## cubic Ba1 Fe2 La1 O6 [Fm$\bar{3}$m]
DFT (LDA) results
cell volume per atom: 11.0 A^3/atom

## In2SiGeO7 [Cm], +1.6% uniaxial strain along [001], other dimensions held
DFT-PBE results
remark: doubtful
hole eff. mass (directional harmonic avg.): 1.846 m0

## monoclinic Nb1 O8 P2 Ta1 [Pm]
optB88-vdW results
theoretical VBM–CBM gap: 1.74 eV

## trigonal ordered Zr$_{0.5}$Ti$_{0.5}$ [P$\bar{3}$m1]
DFT-r2SCAN results
remark: doubtful: it includes the strain energy of another functional's geometry
formation energy from the elements: 0.08 eV per atom

## tetragonal Ba1 Ca1 O6 Ti2 [P4mm]
DFT-PBE results
remark: doubtful
hole eff. mass (directional harmonic avg.): 1.398 m0
Poisson's ratio (Voigt–Reuss–Hill average): 0.250
aggregate compressional wave velocity V$_{P}$: 5.225 km s⁻¹

## trigonal Cd1 S1 Se2 Zn2 [P3m1], pressurized to 0.5 GPa
Stillinger-Weber (force field) results
cell volume per atom: 23.3 A^3/atom

## cinnabar-type CdTe [P3221]
DFT-PBE results
cell volume per atom: 32.3 A^3/atom
experimental value: CdTe (F-43m): volume = 34.01 Å³/atom (diffraction)

## orthorhombic C3 Ge2 Si3 [Cmm2], (001) biaxial strain, ε = +0.75%
DFT-HSE06 results
theoretical VBM–CBM gap: 0.42 eV